Calculated properties

| Crystal | Symmetry | System | Theory | Result | measured |
|---|---|---|---|---|---|
| orthorhombic Fe$_4$TeSe$_3$ | Amm2, No. 38 | - | hybrid DFT (HSE06) | calculated E$_g$^dir 1.91 eV; calculated band gap with SOC 1.88 eV | - |
| LaScO2S | P4mm | - | GW (G₀W₀@r²SCAN) | calculated E$_g$^dir 5.53 eV; calculated band gap with SOC 4.94 eV; calculated lowest direct bandgap including spin-orbit interaction 5.49 eV | - |
| rhombohedral Ra$_4$YIr$_3$O$_{12}$ | R$\bar{3}$m, No. 166 | - | hybrid DFT (HSE06) | calculated E$_g$^dir 1.03 eV | - |
| orthorhombic Cu$_2$CdSnTe$_2$S$_2$ | Fmm2, No. 42 | - | GW (G₀W₀@HSE06) | calculated E$_g$^dir 0.82 eV | - |
| tetragonal Cu$_2$ZnSnS$_4$ | P$\bar{4}$2c, No. 112 | - | GW (G₀W₀@r²SCAN) | calculated E$_g$^dir 1.17 eV; calculated band gap with SOC 1.16 eV; calculated lowest direct bandgap including spin-orbit interaction 1.16 eV | - |
| monoclinic IrBiAs | P2$_1$/c, No. 14 | - | GW (G₀W₀@HSE06) | calculated E$_g$^dir 0.50 eV; calculated band gap with SOC 0.31 eV; calculated lowest direct bandgap including spin-orbit interaction 0.42 eV | - |
| ZnCo2O4 | Fd-3m | on the r2SCAN+U structure | G₀W₀@r²SCAN | calculated E$_g$^dir 2.60 eV | ZnCo2O4 (Fd-3m): band gap = 1.3 eV (film, x-ray photoemission and absorption with optical spectroscopy) |
| Th2Se5 | Pbcn | on the r2SCAN structure | HLE17 | calculated E$_g$^dir 0.91 eV | - |